- Cd3GeS4 (#160), substitutional In impurity at the Ge site (In_Ge), substituted fraction x = 1/4: DFT-PBE (remark: doubtful: it includes the strain energy of another functional's geometry) substitution energy -0.4 eV
- AlB2-type B2Nb, substitutional Ta impurity at the Nb site (Ta_Nb), +1.2% (0001) epitaxial strain, dopant fraction 1/8: rev-vdW-DF2 (remark: doubtful: it includes the strain energy of another functional's geometry) substitution energy 0.2 eV
- InGaSSe (R3m), sheet, 1 layer: PBE+D3(BJ) computed smallest valence-to-conduction band gap at the same k-point 1.975 eV
- Ag3AsS3 (R3c), neutral S vacancy, 28-atom cell: DFT-PBEsol mean outward displacement of first-shell atoms from the defect site -0.481 Å, largest displacement of a host atom 1.364 Å
- collapsed tetragonal As2CaFe2 (#139), (101) face, 3.7 Å thick layer: DFT-PBE (remark: doubtful) computed electronic band gap 0.3 eV
- CdPd5Se (#123), substitutional Co impurity at the Cd site (Co_Cd), substituted fraction x = 1/4: DFT-r2SCAN (remark: doubtful: it includes the strain energy of another functional's geometry) substitution energy 1.7 eV
- AuCuF2O4 (#5), 2D form, 2-layer stack: PBE+D3 ionization energy 7.0 eV
- SSe3SnTi (#6): PBE+D3(BJ) computed electronic band gap 0.0 eV
- InSb3Te6 (#6), 2D form, 1-layer slab: PBE+D3(BJ) (remark: doubtful) ionization energy 4.9 eV
- GaAl3As2SbP (Pm): DFT-PBEsol D_calc 3.979 g/cm^3, mean NN distance 2.443 Å, unit-cell parameter a 7.024 Å, cell parameter along the b axis 4.060 Å, unit-cell edge length c 7.031 Å, β (conventional cell) 109.4 °
- WSSe (P-3m1): PET-MAD-S 1.6+D3(BJ) (machine-learned potential) formation energy -0.8 eV per atom
- Hf3ZrO8 (I-42m): DFT-PBE formation energy -3.5 eV per atom
- BrCu2P (#160): PET-MAD-S 1.6 (machine-learned potential) bulk modulus B 59 GPa
- Co (Fm-3m): DFT-PBEsol density of states within about 0.4 eV of the Fermi energy 1.134 states/eV per atom, spin polarization ratio near the Fermi energy -62.54 %, maximum atom-resolved spin moment 1.631 μB [experimental value: Co (cubic close-packed (fcc), nanocrystalline, Fm-3m): ordered moment = 1.8 μB (film, 21.6 nm, for Co, 300 K, SQUID magnetometry)]
- Pb2SSe (#123), (110) face, 9.0 Å thick layer: DFT (LDA) (remark: doubtful: it includes the strain energy of another functional's geometry) surface energy 0.4 J m⁻²
- CdO4Zn3 (#215): AM05 effective mass of electrons 0.10 mₑ